DFT results

Within r2SCANh, a neutral Mo vacancy (site 3 of 3) in WMo3S8 (Pmm2) (24-atom supercell) (remark: doubtful: the moment doesn't fit the electron count, so bands are partly filled on this k-mesh) is found to have a theoretical occupied-unoccupied gap of 0.000 eV, a total magnetic moment per cell of 1.5 Bohr magnetons and a largest on-site spin moment of 0.151 Bohr magnetons.

Al2GaPAs2 (P1) was studied in HSE06@PBE, where its theoretical energy gap equals 2.05 eV.

Within GGA-PBEsol, Mg6P3Br2Cl (R32) is found to have a hole eff. mass (directional harmonic avg.) of 0.596 m₀, a GH of 15.11 GPa, a Young's modulus (Voigt–Reuss–Hill average) of 41.02 GPa, a maximum zone-centre phonon frequency ω_max of the modelled cell of 309.4 cm^-1, an alloy formation enthalpy from the P-6m2 parent compounds Mg2PCl and Mg2PBr of -0.044 meV atom⁻¹ and a ν (Hill average) of 0.357.

Within MACE-MPA-0 (machine-learned potential), a neutral In vacancy in CuAu-ordered InGaP2 (relative to the pure elements, supercell of 32 atoms) is found to have an energy of formation of 2.38 eV.

The (100) surface of NaAlSi (P4/nmm) (12.3 Å film) was studied in r²SCAN, where its conduction band minimum below the vacuum level equals 3.27 eV.

α-alane (11-20) (film 6.7 angstroms in thickness) was studied in r2SCAN+D3(BJ), where its theoretical energy gap equals 2.80 eV. Experimentally, bulk AlH3 (R-3c) has an optical gap of 3.72 eV (powder, UV-vis diffuse reflectance absorption edge).

Within PBE+D3(BJ), a sheet of InGa5Se6 (Cm) (2 layers) (remark: doubtful) is found to have a conduction band minimum below the vacuum level of 4.10 eV.

The (11-20) surface of B2CS (R3m) (7.2 Å film) was studied in GGA-PBEsol, where its surface energy σ equals 1.32 J/m^2.

In2AsSb (P-4m2) was studied in LDA, where its mean atomic volume equals 30.5 Å3/atom.

Within GGA-PBEsol, Ta2CN (Imm2) is found to have a mean atomic volume of 11.0 Å3/atom.

Within LDA, a 2D form of WMoS2Se2 (Cm) (1 layer thick) is found to have an ionization potential of 5.76 eV.

W2Co2BP (Pmn21) was studied in MACE-MPA-0 (machine-learned potential), where its GH equals 139.4 GPa, its Young's modulus (Voigt–Reuss–Hill average) equals 366.7 GPa, its ν (Hill average) equals 0.315, its speed of sound (longitudinal, polycrystalline) equals 6.257 km s⁻¹, its polycrystalline transverse sound velocity equals 3.250 km s⁻¹ and its Debye temperature from elastic wave velocities equals 486.1 K.

R-niobium(V) oxide (C2/m) was studied in GGA-PBE, where its unit-cell edge length a equals 12.90 Å, its unit-cell parameter b equals 3.835 Å, its unit-cell edge length c equals 4.036 Å, its ρ_calc equals 4.421 g/cm3, its mean nearest-neighbour distance equals 1.848 Å and its lattice parameter β (conventional cell) equals 90.67 deg. In experiments on Nb2O5 (monoclinic), the density is 4.6 g/cm³.

Neutral antisite Se on the S sublattice (site 1 of 3) in Nb2S3Se (P3m1) (24-atom supercell) was studied in PBE+D3(BJ) (remark: doubtful), where its electronic density of states near the Fermi level (within about 0.4 eV) equals 0.671 states/eV per atom.

A 2D form of Sb2Se2Te (R3m) (2-layer) was studied in PBE0@PBE, where its theoretical energy gap equals 1.03 eV.

The (11-20) surface of BiRuO3 (R3c) (8.7 Å film) was studied in MACE-MPA-0 (machine-learned potential), where its surface energy σ equals 0.84 J/m^2.

Ge2SSe (P21/m) was studied in LDA, where its mean atomic volume equals 20.4 Å3/atom.

Within GGA-PBE, the (010) surface of Hf5NbC6 (C2/m) (9.8 Å film) is found to have a work function Φ of 3.33 eV.

Within GGA-PBE, a (110) surface slab of cerium monosulfide (CeS) (thickness ≈ 10 Å) is found to have a work function Φ of 2.43 eV.

Nb2AsP (010) (Imm2) (film 8.5 angstroms in thickness) was studied in GGA-PBE (remark: doubtful: it includes the strain energy of another functional's geometry), where its surface energy σ equals 2.46 J/m^2.

Within LDA, InBAs2 (11-20) (R3m) (film 3.8 angstroms in thickness) is found to have a surface energy σ of 0.32 J/m^2.

SrZrAl2Ge2 (Imm2) was studied in PET-OMAD-S (machine-learned potential), where its bulk modulus K equals 76 GPa.

Within LDA, GaBP2 (11-20) (R3m) (film 5.2 angstroms in thickness) is found to have an ionization potential of 4.68 eV.

YCBr (C2/m) was studied in vdW-DF-cx, where its electronic density of states near the Fermi level (within about 0.2 eV) equals 0.269 states/eV per atom.

Within GGA-PBE, PtAu (P-6m2) is found to have an electronic density of states near the Fermi level (within about 0.2 eV) of 0.493 states/eV per atom and a ⟨vF⟩ of 7.415 10⁵ m/s.

Mn2FeGe (Ama2) was studied in PET-OMat-S (machine-learned potential), where its GH equals 70.71 GPa, its Young's modulus (Voigt–Reuss–Hill average) equals 179.0 GPa, its ν (Hill average) equals 0.265, its speed of sound (longitudinal, polycrystalline) equals 5.202 km s⁻¹, its polycrystalline transverse sound velocity equals 2.940 km s⁻¹ and its Debye temperature from elastic wave velocities equals 424.1 K.

Within r²SCAN, a P atom occupying a Se lattice site (site 1 of 2) in Zn6Se3TeS2 (P2) (on 1 of 6 sublattice sites) is found to have a unit-cell edge length a of 6.904 Å, a unit-cell parameter b of 3.841 Å, a unit-cell edge length c of 9.136 Å, a mean dopant-site bond length (CN = 4) of 2.348 Å and a ΔV_atom/V_atom of -1.411 %.

Within PW91, RuIr (11-20) (R-3m) (film 5.4 angstroms in thickness) is found to have a surface energy σ of 3.09 J/m^2.

Within GGA-PBEsol, Mg2CdZnS2O2 (Pm) (remark: doubtful) is found to have an εs of 10.1.

The (11-20) surface of GaAl3Sb4 (R3m) (8.8 Å film) was studied in GGA-PBE, where its mean nearest-neighbour distance equals 2.683 Å, its separation of the film's two opposite outermost atomic planes equals 7.214 Å and its shortest interatomic distance equals 2.668 Å.

A 2D form of NbOSe (P63mc) (2-layer) was studied in PBE+D3(BJ), where its electronic density of states near the Fermi level (within about 0.2 eV) equals 1.222 states/eV per atom.

Within PET-MAD-S 1.6 (machine-learned potential), sodium zinc antimonide (NaZnSb) (P4/nmm) is found to have a mean atomic volume of 24.1 Å3/atom. In the lab, it shows a volume of 24.61 Å³/atom (diffraction).